ordered Mg0.6Zn0.4Te [#119]; r²SCAN (remark: doubtful: two programs disagree under PBEsol); lowest optical phonon at the zone centre (negative if imaginary) 35.29 cm⁻¹; birefringence (extraordinary less ordinary index) -0.037
ordered CsNa1.5Li0.5As0.5P0.5 [#6]; PBEsol+D3; formation energy -0.47 eV per atom
orthorhombic WO3 [#60], P = 3 GPa; r2SCAN+rVV10+SOC; volume 12.5 Å³ per atom [lab value: WO3 (P21/c) at ambient pressure: volume 13.22 Å³/atom (diffraction)]
MgNi3Sc4 [#229]; HSE; formation energy -0.30 eV per atom
Sn4O2F2IBr [#35]; SevenNet-l3i5+D3(BJ) (machine-learned potential); shear modulus (Hill average) 14.87 GPa; Young's modulus (Hill average) 38.37 GPa; highest zone-centre vibration of the computed cell 341.5 cm⁻¹; Poisson's ratio (Hill average) 0.290; longitudinal speed of sound in a polycrystal 2.908 km/s; transverse speed of sound in a polycrystal 1.581 km/s
LaCu2Ga3 [#191], +1.6% (10-10) biaxial strain; r²SCAN (remark: without LO-TO splitting); highest zone-center phonon frequency 240 cm⁻¹
Mg3Sc6HfTi2 [#65]; GGA-PBEsol (remark: doubtful: it relaxed to a cell whose proportions differ from the given one's by over 8%); longitudinal speed of sound in a polycrystal 5.198 km/s; transverse speed of sound in a polycrystal 2.929 km/s; elastic Debye temperature 347.7 K
rock-salt GaTe [#225], -1% strain applied along the [111] axis; revTPSS; calculated band gap 0.00 eV [lab value: unstrained GaTe (monoclinic, C2/m): band gap 1.7 eV]
ordered MgS0.4Te0.6 [#119], sheared by +5.4% between the [110] and [001] axes; LDA; calculated smallest direct gap 1.967 eV
TiB3N4 [#6]; HSE; bulk modulus 265 GPa
chalcopyrite ZnSiP2 [I-42d]; GGA-PBEsol; volume 18.7 Å³ per atom
layered perovskite Rb2MnF4; r²SCAN (remark: doubtful: two programs disagree under PBEsol); largest spin moment on one atom 4.393 μB